Computed values

Formula & Symmetry & Case & measured & Method & Remark & Result \\
\hline
orthorhombic Mg2NiO4 & Imma & - & - & PET-OMAD-S (machine-learned potential) & - & shear modulus (Hill average) 75.99 GPa; Young's modulus (Hill average) 195.2 GPa; Poisson's ratio (Hill average) 0.284; longitudinal speed of sound in a polycrystal 7.913 km/s; transverse speed of sound in a polycrystal 4.345 km/s; elastic Debye temperature 667.2 K \\
rhombohedral Cd2HgZn2Te5 & R3m & R3m order with 30% unlike pairs & - & SG4 & doubtful: it includes the strain energy of another functional's geometry & formation energy -0.27 eV/atom \\
trigonal NbW2MoSe8 & P3m1 & - & - & HSE06 hybrid DFT & doubtful: it includes the strain energy of another functional's geometry & formation energy -0.73 eV/atom \\
orthorhombic MnAg6Pt2 & Immm & no spin & - & r2SCAN meta-GGA & doubtful: it includes the strain energy of another functional's geometry & energy relative to the ferromagnetic start 3534 meV per Mn atom \\
Heusler MnPd2In & - & +1% biaxial strain in the (001) plane & - & PBEsol+DMFT & - & largest lasting moment of a d shell in the paramagnet 3.982 μB; largest instantaneous moment of a d shell 4.064 μB \\
hexagonal Y3Pt2Au3 & P-62m & - & - & HSE06 hybrid DFT & - & calculated band gap 0.00 eV \\
PbSrSTe & R3m & - & - & MS1 & - & hole mass (harmonic mean over directions) 0.851 m_e \\
tetragonal Sc3IrRhSn & I4/mmm & - & - & r2SCAN meta-GGA & - & density of states within about 0.4 eV of the Fermi level 0.454 states/eV per atom \\
triclinic CaGe2O5 & - & - & volume 11.35 Å³/atom (diffraction) & r2SCAN meta-GGA & - & volume 11.4 Å³/atom \\
orthorhombic TiNb2 & Cmcm & -2% biaxial strain in the (100) plane & - & DFT (PBEsol) & - & volume 16.8 Å³/atom \\
monoclinic Cd2SnGeP2Sb2 & C2 & on the lattice of Cd2SnGeP2As2 & - & HSE06 hybrid DFT & - & calculated smallest direct gap 0.822 eV \\
Sn3GeTe4 & P2/c & -3% uniaxial strain along [001] & - & MACE-MPA-0 (machine-learned potential) & - & volume 31.0 Å³/atom \\
AlGa4NP4 & P1 & -2.4% biaxial strain in the (001) plane & - & DFT (PBEsol) & - & hole mass (harmonic mean over directions) 0.331 m_e; energy relative to the unstrained cell 12.45 meV/atom; mean in-plane stress, positive in tension -4.688 GPa \\
triclinic CdSnAsP & P1 & - & - & SG4 & doubtful: it includes the strain energy of another functional's geometry & energy relative to the I212121 order 2.769 meV/atom \\
orthorhombic SrV2O4 & Cmcm & - & - & DFT (PBEsol) & - & transverse speed of sound in a polycrystal 4.014 km/s; elastic Debye temperature 595.8 K \\
monoclinic Sr2UCu2S5 & C2/m & +3% uniaxial strain along [001] & - & MACE-MPA-0 (machine-learned potential) & - & energy relative to the unstrained cell 3.581 meV/atom; uniaxial stress, positive in tension 1.706 GPa \\